Crystal	Symmetry	Case	Functional	Remark	Result	observed
K2NiF4-type Sr2SnO4	#139	at 1.5 GPa	LAK	-	computed direct band gap 4.173 eV	Sr2SnO4 (Cmce) at ambient pressure: optical gap = 4.6 eV (roughly, at an unstated temperature, by optical absorption)
Na2Ta2Se3S	P3m1	+2% biaxial strain in the (0001) plane	MGGAC	-	computed direct band gap 1.096 eV	-
LaPdAl	#12	-	MACE-MPA-0 (machine-learned potential)	-	atomic volume 23.7 Å^3/atom	-
Ti3Mo4	I4/mmm	at 2.5 GPa	EAM (force field)	-	atomic volume 16.1 Å^3/atom	-
Fe6CoPd2Ni3	#99	-	PET-OMat-S (machine-learned potential)	-	atomic volume 12.0 Å^3/atom	-
GeSi7C2	Imm2	+0.75% shear strain between [010] and [001]	r2SCAN-L	-	mean density of states in a window of roughly ±0.2 eV centred on EF 0.053 states/eV per atom	-
Cu4Ga3Sn3	#156	-	MACE-MPA-0 (machine-learned potential)	-	shear modulus (VRH average) 21.10 GPa; Hill Young's modulus EH 57.07 GPa; elastic tensor component C11 87.99 GPa; elastic tensor component C12 54.91 GPa; elastic tensor component C13 48.62 GPa; elastic tensor component C33 100.3 GPa	-
Cs2CaPbBr6	#225	-	DFT-PBEsol	-	atomic volume 38.4 Å^3/atom	-
KOsF6	#148	-	DFT (LDA)	-	maximum local spin moment 2.116 Bohr magnetons	-
PrBiSe3	#63	-	DFT-PBEsol	-	heat of formation -1.08 eV per atom	-
MgCd3Zn2O6	#8	-	DFT (r2SCAN)	-	me* 0.16 mₑ	-
MnSn2	#140	-	optPBE-vdW	doubtful: it includes the strain energy of another functional's geometry	heat of formation 0.08 eV per atom	formation enthalpy = -27.4 kJ/mol (tetragonal, 298 K)